First-principles data

We ran HSE06 on Hg1 K2 Te2 in Ibam, #72 and found that its calculated least direct gap is 2.06 eV.
When Bi1 I1 O1 in Cmcm, #63 is calculated with DD-r2SCANH with spin-orbit coupling, the calculated band gap is 2.25 eV. Experimentally, Bi1 I1 O1 (P4/nmm) has a band gap of 1.89 eV (298 K, indirect, optical absorption).
We ran r2SCAN on Al1 C1 Rh3 in Pm-3m, #221 and found that its shear modulus is 95 GPa and its Young's modulus is 253 GPa.
We ran r2SCAN+rVV10 on Br1 I1 Pd1 in Pc, #7 and found that its volume is 28.8 Å³/atom.
We ran r2SCAN on Ga2 Ge4 Mn6 Sc1 in P6/mmm, #191 and found that its volume is 14.4 Å³/atom.
When K2NiPdF6 in Fm-3m is calculated with r2SCAN+U, the density is 4.19 g/cm³ and the energy above competing phases is 7 meV/atom.
We ran r2SCAN on Li1 Mn1 Te2 in I-42d, #122 and found that its largest atomic moment is 4.08 μB, its magnetisation is 0.38 T, its size of the spin polarisation at Fermi level is 100 % and its lead of parallel spins over the best other order is 89 meV per magnetic atom.
We ran HSE06 on Fe1 H6 Li1 Y1 in F-43m, #216 and found that its calculated least direct gap is 4.03 eV.
When hilgardite-1A (Ca2B5O9Cl·H2O) in P1 is calculated with r2SCAN, the formation energy is -2.58 eV/atom.
When Ba1 Ga2 Se4 in Cccm, #66 is calculated with PBE, the net magnetic moment is 0.00 μB/atom.
When Mn2InSbO6 in R3 is calculated with r2SCAN+U, the largest atomic moment is 4.19 μB, the magnetisation is 0.00 T and the lead of parallel spins over the best other order is -17.9 meV per magnetic atom. Experimentally, Mn2InSbO6 (alloy, R3) has an ordered moment of 3.2 μB (for Mn, 2 K, neutron powder diffraction).
When Al3 In1 P4 in Pm, #6 is calculated with HSE06, the calculated band gap is 2.28 eV.
When C1 Hf2 S2 in P-3m1, #164 is calculated with r2SCAN+rVV10, the calculated band gap is 0.00 eV.
When Si1 Te4 Tl2 Zn1 in I-42m, #121 is calculated with r2SCAN+rVV10, the calculated least direct gap is 0.75 eV.
We ran r2SCAN on Ag1 F3 Mn1 in Pnma, #62 and found that its formation energy is -2.21 eV/atom.
We ran r2SCAN on Cu3 La1 Mn4 O12 in P-1, #2 and found that its density is 6.29 g/cm³, its energy above competing phases is 38 meV/atom, its cohesive energy is 5.00 eV/atom and its states at Fermi level is 0.19 per eV per atom.